First-principles data

[PBE0@PBE] hexagonal Li3Sb (P63/mmc), (0001) surface, 4.2 Å film: calculated smallest direct gap = 2.400 eV; vs experimental value: Li3Sb (Fm-3m): smallest direct gap 3.1 eV (film, optical)
[DFT-PBE] SnSiO4 (C2221), (110) surface, 5.3 Å film: calculated smallest direct gap = 2.814 eV
[GLLB-SC] WMoTe₄ (#8), 2D sheet, number of layers: 1: calculated smallest direct gap = 1.571 eV
[HSE06@PBE] wurtzite aluminum phosphide, (101̄0) slab, film thickness 10.0 Å: calculated smallest direct gap = 2.768 eV; vs experimental value: bulk AlP (phase not stated): smallest direct gap 3.62 eV (77 K)